Calculated properties

monoclinic GeSi3O8 (space group C2), under biaxial strain of -2% in the (001) plane by GGA-PBEsol -> cell parameter a 6.939 angstrom, b lattice parameter 6.931 angstrom, c-axis length 6.971 angstrom, density 2.822 g/cc, mean nearest-neighbour (NN) spacing 1.645 angstrom, min. O–1NN distance 1.630 angstrom
ScGaO3 (space group R32) by GGA-PBE -> cell parameter a 5.200 angstrom, c-axis length 14.09 angstrom, density 4.911 g/cc, mean nearest-neighbour (NN) spacing 2.012 angstrom, min. O–1NN distance 1.984 angstrom, distance from O to its farthest first-shell neighbor 2.219 angstrom
CuZn2GaSe4 (space group R3m), -1% biaxial strain in the (0001) plane by r²SCAN -> cell parameter a 3.975 angstrom, c-axis length 39.30 angstrom, density 5.372 g/cc, mean nearest-neighbour (NN) spacing 2.400 angstrom, min. Se–1NN distance 2.336 angstrom, distance from Se to its farthest first-shell neighbor 2.627 angstrom
trigonal indium gallium aluminum nitride (In3GaAl2N6) (space group P3m1), 25% unlike-species pairs, P3m1 ordering by GGA-PBEsol -> cell parameter a 3.324 angstrom, c-axis length 16.39 angstrom, density 5.846 g/cc, mean nearest-neighbour (NN) spacing 1.977 angstrom
Mg2Zn3O5 (space group I-4m2), at 12 GPa by GGA-PBE -> cell parameter a 3.207 angstrom, c-axis length 21.97 angstrom, density 4.773 g/cc, mean nearest-neighbour (NN) spacing 1.939 angstrom
tetragonal tungsten molybdenum oxide (WMoO6) (space group P4/mmm) by r²SCAN -> cell parameter a 3.801 angstrom, c-axis length 7.602 angstrom, density 5.682 g/cc, mean nearest-neighbour (NN) spacing 1.899 angstrom, min. Mo–1NN distance 1.896 angstrom, distance from Mo to its farthest first-shell neighbor 1.900 angstrom
2H-tungsten diselenide by PBE+D3(BJ) -> cell parameter a 3.279 angstrom, c-axis length 12.79 angstrom, density 9.532 g/cc, mean nearest-neighbour (NN) spacing 2.534 angstrom, min. W–1NN distance 2.534 angstrom, distance from W to its farthest first-shell neighbor 2.534 angstrom [expt.: a = 3.28 Å, density = 9.2 g/cm³ (hexagonal, 298 K)]
tetragonal tin zinc oxide (SnZnO2) (space group P4mm) by PBE+D3(BJ) -> cell parameter a 3.888 angstrom, c-axis length 4.437 angstrom, density 5.350 g/cc, mean nearest-neighbour (NN) spacing 2.075 angstrom
tetragonal hafnium zirconium nitride (Hf4ZrN5) (space group I4/mmm), under biaxial strain of -2% in the (001) plane by r²SCAN -> cell parameter a 3.134 angstrom, c-axis length 22.89 angstrom, density 12.93 g/cc, mean nearest-neighbour (NN) spacing 2.217 angstrom, min. Hf–1NN distance 2.217 angstrom, distance from Hf to its farthest first-shell neighbor 2.295 angstrom
ZrPtS2Se2, ultrathin sheet by GGA-PBE -> cell parameter a 3.692 angstrom, b lattice parameter 6.114 angstrom, mean nearest-neighbour (NN) spacing 2.492 angstrom, z_max − z_min of the atomic positions 3.163 angstrom
tetragonal copper manganese gallium telluride (Cu2MnGaTe4) (space group I-4), under biaxial strain of +1.6% in the (001) plane by GGA-PBEsol -> cell parameter a 6.034 angstrom, c-axis length 11.71 angstrom, density 5.937 g/cc, mean nearest-neighbour (NN) spacing 2.562 angstrom, min. Ga–1NN distance 2.648 angstrom, distance from Ga to its farthest first-shell neighbor 2.648 angstrom
RuGe2 (space group Cmce), +2% biaxial strain in the (001) plane by r²SCAN -> cell parameter a 12.06 angstrom, b lattice parameter 5.839 angstrom, c-axis length 5.578 angstrom, density 8.332 g/cc, mean nearest-neighbour (NN) spacing 2.538 angstrom, min. Ge–1NN distance 2.478 angstrom
hexagonal dysprosium iron germanide (DyFe3Ge2) (space group P6/mmm) by GGA-PBE -> cell parameter a 5.222 angstrom, c-axis length 3.865 angstrom
trigonal SiGe (space group P3m1), -2% axial strain in the [0001] direction by GGA-PBEsol -> cell parameter a 3.946 angstrom, c-axis length 9.425 angstrom, density 3.948 g/cc, mean nearest-neighbour (NN) spacing 2.374 angstrom, min. Si–1NN distance 2.329 angstrom, distance from Si to its farthest first-shell neighbor 2.402 angstrom
BaPt2Ni2As6 (space group C2/c) by GGA-PBE -> cell parameter a 8.721 angstrom, b lattice parameter 8.249 angstrom, c-axis length 11.83 angstrom, lattice parameter β (conventional cell) 90.90 degrees
γ-CuTi-type TiAg, under biaxial strain of +0.75% in the (001) plane by GGA-PBE -> cell parameter a 2.934 angstrom, c-axis length 8.164 angstrom, density 7.361 g/cc, mean nearest-neighbour (NN) spacing 2.864 angstrom, min. Ag–1NN distance 2.934 angstrom, distance from Ag to its farthest first-shell neighbor 2.957 angstrom [expt.: unstrained TiAg (tP4, P4/nmm): a = 4.11 Å]
hexagonal lanthanum yttrium nitride (LaYN2) (space group P-6m2), at 5 GPa by GGA-PBEsol -> cell parameter a 4.084 angstrom, c-axis length 5.054 angstrom, density 5.820 g/cc, mean nearest-neighbour (NN) spacing 2.358 angstrom, mean bond length between the La site and its 5 nearest neighbours 2.425 angstrom
trigonal In3PAsSb (space group P3m1) by GGA-PBEsol -> cell parameter a 4.347 angstrom, c-axis length 21.33 angstrom, density 5.444 g/cc, mean nearest-neighbour (NN) spacing 2.628 angstrom, min. In–1NN distance 2.547 angstrom, distance from In to its farthest first-shell neighbor 2.823 angstrom
ZrHf2TiS8 (space group C222), +3% uniaxial strain along [001] by GGA-PBE -> cell parameter a 6.958 angstrom, b lattice parameter 11.03 angstrom, c-axis length 7.296 angstrom, density 4.463 g/cc, mean nearest-neighbour (NN) spacing 2.483 angstrom, min. Hf–1NN distance 2.519 angstrom
tetragonal hafnium molybdenum sulfide (HfMoS5) (space group I4mm) by GGA-PBE -> cell parameter a 6.474 angstrom, c-axis length 11.68 angstrom, density 2.948 g/cc, mean nearest-neighbour (NN) spacing 2.293 angstrom, min. S–1NN distance 2.222 angstrom, distance from S to its farthest first-shell neighbor 2.437 angstrom
trigonal Al2NCl (space group P3m1) by rVV10 -> cell parameter a 3.167 angstrom, c-axis length 34.45 angstrom, density 2.296 g/cc, mean nearest-neighbour (NN) spacing 2.178 angstrom, min. Cl–1NN distance 2.523 angstrom, distance from Cl to its farthest first-shell neighbor 2.534 angstrom
orthorhombic hafnium tungsten titanium oxide (HfW2TiO8) (space group Cmm2) by GGA-PBE -> cell parameter a 6.858 angstrom, b lattice parameter 6.879 angstrom, c-axis length 5.931 angstrom, density 8.570 g/cc, mean nearest-neighbour (NN) spacing 1.990 angstrom, min. Ti–1NN distance 1.990 angstrom
cubic intermetallic Ag2NiSn (space group Fm-3m) by GGA-PBEsol -> cell parameter a 6.390 angstrom, density 10.01 g/cc, mean nearest-neighbour (NN) spacing 2.767 angstrom, min. Ag–1NN distance 2.767 angstrom, distance from Ag to its farthest first-shell neighbor 2.767 angstrom
trigonal ZrPCl (space group P3m1), under biaxial strain of -2.4% in the (0001) plane by PBE+D3(BJ) -> cell parameter a 3.568 angstrom, c-axis length 5.959 angstrom, density 3.984 g/cc, mean nearest-neighbour (NN) spacing 2.555 angstrom, min. Cl–1NN distance 2.692 angstrom, distance from Cl to its farthest first-shell neighbor 2.692 angstrom
tetragonal tin zinc oxide (Sn2ZnO3) (space group P4/nmm) by rev-vdW-DF2 -> cell parameter a 3.904 angstrom, c-axis length 13.62 angstrom, density 5.609 g/cc, mean nearest-neighbour (NN) spacing 2.173 angstrom
orthorhombic tantalum niobium phosphide (TaNbP2) (space group Imm2), under biaxial strain of -0.8% in the (001) plane by GGA-PBE -> cell parameter a 3.305 angstrom, b lattice parameter 3.320 angstrom, c-axis length 11.52 angstrom, density 8.823 g/cc, mean nearest-neighbour (NN) spacing 2.532 angstrom, min. P–1NN distance 2.532 angstrom
In5Al3N8 (space group P3m1) by GGA-PBE -> cell parameter a 3.399 angstrom, c-axis length 22.34 angstrom, density 5.701 g/cc, mean nearest-neighbour (NN) spacing 2.017 angstrom
orthorhombic cobalt nickel boride (Co3Ni5B4) (space group Amm2), under biaxial strain of -2% in the (001) plane by GGA-PBE -> cell parameter a 4.151 angstrom, b lattice parameter 6.889 angstrom, c-axis length 7.162 angstrom, density 8.328 g/cc, mean nearest-neighbour (NN) spacing 2.062 angstrom, min. B–1NN distance 1.945 angstrom
monoclinic manganese iron gallium fluoride (MnFeGa2F10) (space group C2/m), under biaxial strain of -1.5% in the (001) plane by GGA-PBE -> cell parameter a 9.916 angstrom, b lattice parameter 3.731 angstrom, c-axis length 10.22 angstrom, density 3.930 g/cc, mean nearest-neighbour (NN) spacing 1.910 angstrom, min. Fe–1NN distance 1.922 angstrom
tetragonal intermetallic IrMn (space group P4/mmm), under biaxial strain of -1.2% in the (001) plane by GGA-PBEsol -> cell parameter a 2.632 angstrom, c-axis length 3.608 angstrom, density 16.42 g/cc, mean nearest-neighbour (NN) spacing 2.592 angstrom, min. Ir–1NN distance 2.592 angstrom, distance from Ir to its farthest first-shell neighbor 2.632 angstrom [expt.: unstrained IrMn (P4/mmm): a = 2.726, c = 3.643 Å (diffraction)]
monoclinic yttrium scandium indium nitride (YSc3In2N6) (space group Cm), -2.25% axial strain in the [100] direction by GGA-PBE -> cell parameter a 14.07 angstrom, b lattice parameter 3.323 angstrom, c-axis length 6.560 angstrom, density 5.957 g/cc, mean nearest-neighbour (NN) spacing 2.237 angstrom, min. In–1NN distance 2.249 angstrom
monoclinic Pd2Ni2SiGe3 (space group Pm), under biaxial strain of -1% in the (001) plane by GGA-PBE -> cell parameter a 5.585 angstrom, b lattice parameter 3.437 angstrom, c-axis length 6.118 angstrom, density 8.148 g/cc, mean nearest-neighbour (NN) spacing 2.390 angstrom, min. Ni–1NN distance 2.279 angstrom